{"formula": "Sr₂La₂O₅(001) surface", "sg": "Cmce, no. 64", "case": "film thickness 13.6 Å", "xc": "r2SCAN", "surface energy [J/m²]": 1.41}
{"formula": "double perovskite strontium yttrium tantalate(010) surface", "case": "film thickness 11.7 Å", "xc": "r2SCAN", "ionization energy [eV]": 5.81}
{"formula": "Au₂In₆Sn(101̄0) surface", "sg": "P3̄m1, no. 164", "case": "film thickness 16.1 Å", "xc": "PBEsol", "surface energy [J/m²]": 0.67}
{"formula": "MgBi₂O₄", "sg": "C2/m, no. 12", "xc": "SevenNet-0+D3(BJ) (machine-learned potential)", "formation energy [eV per atom]": -1.71}
{"formula": "Tl2HgSnSe4", "sg": "I-42m", "case": "Te substituting for Se, 6.25% Te", "observed": "undoped Tl2HgSnSe4 (I-42m): band gap 1.26 eV", "xc": "HSE06", "remark": "doubtful: the cells may differ in a second way, such as a distortion that only some of them made, so their differences needn't come from the stated change", "theoretical widest gap near the Fermi level [eV]": 1.474, "theoretical gap between filled and empty levels [eV]": 1.474}
{"formula": "CsNa₂Bi(0001) surface", "sg": "P3̄m1, no. 164", "case": "film thickness 11.4 Å", "xc": "r2SCAN", "surface energy [J/m²]": 0.05}
{"formula": "Ba₂TiSnO₆", "sg": "Pmm2, no. 25", "case": "P_O (site 1 of 5), site fraction 1/24", "xc": "HSE06", "substitution energy [eV]": 7.43}
{"formula": "RuIr₃(111) surface", "sg": "Pm3̄m, no. 221", "case": "film thickness 4.4 Å", "xc": "HSE06", "remark": "doubtful", "density of states within about 0.2 eV of the Fermi level [states/eV per atom]": 1.142}
{"formula": "NbPd₂", "sg": "Immm, no. 71", "case": "In_Pd, site fraction 1/18", "xc": "PET-OMAD-S (machine-learned potential)", "substitution energy [eV]": 0.58}
{"formula": "YCuSb₂(100) surface", "sg": "P4/nmm, no. 129", "case": "film thickness 10.6 Å", "xc": "HSE06", "theoretical band gap [eV]": 0.00}
{"formula": "Hf₂ZnN", "case": "(112̄0)-oriented slab, roughly 10 angstroms thick, using the ordered phase's crystallographic axes", "xc": "HSE03", "remark": "doubtful: this k-mesh is coarse for a metal", "work function [eV]": 3.33}
{"formula": "BeZnSe2", "case": "(010) film, about 8 Å thick ({110} on the underlying cubic axes), with Te for the outermost Se", "xc": "PBEsol", "electron affinity [eV]": 3.34}
{"formula": "BaCu₃O₄", "sg": "Cmmm, no. 65", "case": "Se_Cu (site 2 of 2), site fraction 1/12", "xc": "r2SCAN", "net spin moment of the cell [μB]": 3.001, "largest spin moment on one atom [μB]": 0.592}
{"formula": "Sc₂Co₆B", "sg": "Fm3̄m, no. 225", "xc": "r2SCAN", "lattice constant a [Å]": 7.427}
{"formula": "Fe2B3", "sg": "P63/mmc", "xc": "r2SCAN", "density of states within about 0.4 eV of the Fermi level [states/eV per atom]": 0.335}
{"formula": "RuAgCu₂(112̄0) surface", "sg": "P3m1, no. 156", "case": "film thickness 8.0 Å", "xc": "r2SCAN", "remark": "doubtful", "largest spin moment on one atom [μB]": 1.101}